* trigonal InGaP2 (space group P3m1), at 6 GPa: LDA calculated smallest direct gap 0.692 eV; vs experiment: InGaP2 (alloy, F-43m) at ambient pressure: band gap 1.9 eV (295 K)
* tetragonal MoWO6 (space group P4mm), uniaxial [100] strain of -1.5%: PET-MAD-S 1.6 (machine-learned potential) volume 14.0 Å³/atom
* tetragonal barium ferroniobate (Ba2FeNbO6) (space group P4/mmm), (110)-plane biaxial strain: -2%: AM05 (remark: not the ground state) calculated band gap 0.00 eV
* orthorhombic AlGa2PAs2 (space group Imm2): GW (G₀W₀@PBE) calculated smallest direct gap 1.941 eV
* Sn2S2SeTe, sheet: RPBE (remark: doubtful: the cells may differ in a second way, such as a distortion that only some of them made, so their differences needn't come from the stated change) work function 4.93 eV
* monoclinic SrSn2O3 (space group P2_1/m): GGA-PBE mean electron effective mass 0.57 m_e
* rhombohedral Ta2NbWC4 (space group R3m): revPBE density of states within about 0.2 eV of the Fermi level 0.344 states/eV per atom
* monoclinic FeCo2Pd (space group C2/m): GGA-PBEsol net magnetic moment 1.64 μB/atom
* α-gallium sesquioxide, (0001) in-plane biaxial strain of +2%, no out-of-plane cell relaxation: GFN1-xTB (tight binding) lowest optical phonon at the zone centre (negative if imaginary) 63.99 cm⁻¹
* tetragonal Re3Mn3In2C2 (space group P-4m2): GGA-PBEsol (remark: not the ground state) lattice constant a 4.031 Å, lattice constant c 7.989 Å, density 12.50 g/cm³, mean distance to the nearest neighbour 2.155 Å, shortest distance from Re to its first shell of neighbours 2.017 Å, longest distance from Re to its first shell of neighbours 2.069 Å
* monoclinic Ga2TiO5 (space group C2/c): PET-MAD-S 1.6 (machine-learned potential) volume 10.1 Å³/atom
* tetragonal Ba2ZrTiO6 (space group P4/mmm), (100)-plane biaxial strain: +3%: GGA-PBE calculated band gap 1.95 eV; vs experiment: unstrained Ba2ZrTiO6 (alloy, Pm-3m): band gap 3.3 eV (diffuse reflectance)
* orthorhombic W2CoPt (space group Pmm2), at 2 GPa: optB86b-vdW density of states within about 0.2 eV of the Fermi level 0.581 states/eV per atom, mean Fermi velocity 4.443 10⁵ m/s
* In3Al2P5 (space group Imm2): GGA-PBEsol hole mass (harmonic mean over directions) 0.235 m_e, shear modulus (Hill average) 37.05 GPa, Young's modulus (Hill average) 95.36 GPa, Poisson's ratio (Hill average) 0.287, Vickers hardness (empirical estimate) 5.595 GPa
* B3NPAs (space group Cm): MACE-MPA-0 (machine-learned potential) bulk modulus 196 GPa
* SnGe2Si5 (space group P3m1), +0.8% biaxial strain in the (0001) plane: GGA-PBEsol density of states within about 0.2 eV of the Fermi level 0.121 states/eV per atom
* orthorhombic ZrSnS4 (space group Imma): GGA-PBE hole mass (harmonic mean over directions) 0.725 m_e
* rhombohedral Zr6CN3 (space group R3): PET-MAD-S 1.6 (machine-learned potential) bulk modulus 172 GPa
* ZrPbS (space group P4/nmm), -3% biaxial strain in the (001) plane: r2SCAN+rVV10 (remark: doubtful: it includes the strain energy of another functional's geometry) energy relative to the unstrained cell 41.65 meV/atom
* orthorhombic Ni2GeSi (space group Pmc2_1), (100)-plane biaxial strain: -1.5%: GGA-PBE longest distance from Si to its first shell of neighbours 2.789 Å, strain normal to the (100) plane 1.781 %
* tetragonal ZnCdTe2 (space group P-4m2): GGA-PBE density 5.487 g/cm³, mean distance to the nearest neighbour 2.736 Å, lattice constant a 4.511 Å, lattice constant c 6.440 Å, mean distance from the Zn site to its 4 nearest neighbours 2.699 Å
* hexagonal EuRu2Ge (space group P6_3/mmc): PBE+U largest spin moment on one atom 6.690 μB
* Sn2PtSSe5, isolated sheet, +3% in-plane biaxial strain: LDA (remark: doubtful) electron affinity 5.08 eV
* hexagonal MnNiP (space group P-62m), (10-10)-plane biaxial strain: +0.8%: PET-OMat-S (machine-learned potential) volume 11.4 Å³/atom
* tetragonal CaLiBi (space group P4/nmm): r²SCAN calculated band gap 1.11 eV
* Ge7Si5 (space group Cm): GGA-PBEsol shortest distance from Ge to its first shell of neighbours 2.403 Å, longest distance from Ge to its first shell of neighbours 2.462 Å
* RbVFeO6 (space group Imma): LDA formation energy -1.87 eV/atom
* perovskite caesium cadmium fluoride: GGA-PBE (remark: doubtful) hole mass (harmonic mean over directions) 1.031 m_e
* orthorhombic Cu6SnSi (space group Pmm2), uniaxial [010] strain of +2.4%: AM05 volume 12.8 Å³/atom
* monoclinic Mg6CoNi2 (space group P2), (001)-plane biaxial strain: +1%: GGA-PBEsol longest distance from Co to its first shell of neighbours 2.672 Å, strain normal to the (001) plane -0.856 %
* PtPd4 (space group R-3m), +1% uniaxial strain along [0001]: PET-OMat-S (machine-learned potential) volume 15.4 Å³/atom
* trigonal AuSbCl2I2 (space group P3m1): r2SCAN+rVV10 density of states within about 0.2 eV of the Fermi level 0.614 states/eV per atom